{"compound": "NbTiCN", "space_group": "P-6m2", "method": "AM05", "density of states within about 0.2 eV of the Fermi energy [states/eV per atom]": 0.463}
{"compound": "Cr2S3Se", "space_group": "P3m1", "system": "at 2 GPa", "method": "rVV10", "lowest q = 0 optical phonon frequency ν_opt (minus sign if imaginary) [cm⁻¹]": 31.84}
{"compound": "WP", "space_group": "P63/mmc", "system": "started as NiAs type", "method": "DFT (r2SCAN)", "mean atomic volume [Å^3/atom]": 14, "experiment": "WP (Pnma): volume 14.39 Å³/atom (diffraction)"}
{"compound": "MgHgS2", "space_group": "R-3m", "system": "at 4 GPa", "method": "hybrid DFT (HSE06)", "theoretical minimum vertical band gap [eV]": 2.829}
{"compound": "SrZnGa2Sn", "space_group": "Imm2", "method": "BLYP", "mean atomic volume [Å^3/atom]": 26}
{"compound": "Zn3S2Se", "space_group": "R3m", "method": "MACE-MPA-0 (machine-learned potential)", "mean atomic volume [Å^3/atom]": 21}
{"compound": "Fe8B3C", "space_group": "P422", "method": "DFT (PBEsol)", "density of states within about 0.4 eV of the Fermi energy [states/eV per atom]": 0.875, "electron spin polarization in an energy window around EF [%]": -9.15, "largest local spin magnetic moment μ_spin [Bohr magnetons]": 1.723}
{"compound": "TiSn2Se6", "space_group": "C2/m", "system": "-1.2% uniaxial strain along [010]", "method": "r²SCAN+D3(BJ)", "mean atomic volume [Å^3/atom]": 25}